Calculated properties

monoclinic K$_{5}$H$_{3}$F$_{2}$ in C2/m, (0 1 0) surface plane, film thickness 7.7 Å | GGA-PBEsol | calculated band gap 2.57 eV
trigonal Mn$_{2}$TiO$_{6}$ in P$\bar{3}$1m, (10$\bar{1}$0) surface plane, film thickness 4.1 Å | HSE06 (remark: not the ground state; doubtful: so small a gap may close between the k-points) | calculated band gap 0.03 eV
GdIr2Si2 in I4/mmm | HSE06 (remark: not the ground state) | calculated band gap 0.00 eV
triclinic Ni$_{2}$CuFe$_{3}$Pd in P1 | HISS | calculated band gap 0.00 eV
TlScGeCl$_{6}$, film with its surfaces parallel to the (11$\bar{2}$0) planes, ≈10-Å-thick layer, indices in the ordered crystal's lattice basis | HSE06 | calculated band gap 4.15 eV
monoclinic AsP in P2$_{1}$/m, free-standing 2D crystal, 2-layer | MS1 | calculated band gap 1.42 eV [experiment: bulk P0.5As0.5 (alloy, Cmce): band gap = 0.26 eV (absorption edge from polarised infrared reflection)]
cubic IrFr$_{3}$F$_{6}$ in Fm$\bar{3}$m, (1 1 0) surface plane, film thickness 6.8 Å | HSE12s (remark: doubtful: the cells may differ in a second way, such as a distortion that only some of them made, so their differences needn't come from the stated change) | calculated band gap 3.26 eV
cubic SnNi$_{2}$Yb in Pm$\bar{3}$m | HSE06 | calculated band gap 0.00 eV
ScGeO in P4/nmm, (100) surface, 9.2 Å film | HSE06 | calculated band gap 0.00 eV
Rb4SeTe in R-3m, (11-20) surface, 5.8 Å film | GGA-PBEsol | calculated band gap 1.71 eV
rhombohedral ZrSHBr in R3m, free-standing 2D crystal, 2-layer | HSEsol | calculated band gap 1.36 eV
orthorhombic Ti$_{4}$N in Cmmm | N12-SX | calculated band gap 0.00 eV
orthorhombic RhIr$_{2}$ in Immm, (0 0 1) surface plane, film thickness 12.1 Å | HISS | calculated band gap 0.00 eV
monoclinic Ba$_{2}$N$_{2}$F in C2/c | HSEsol | calculated band gap 0.00 eV
GeSiO4 in P-421m, (001) surface, 16.8 Å film | revTPSS | calculated band gap 1.27 eV
tetragonal RhFeBaP$_{2}$ in I$\bar{4}$m2, (1 0 0) surface plane, film thickness 5.8 Å | HSE06 | calculated band gap 0.00 eV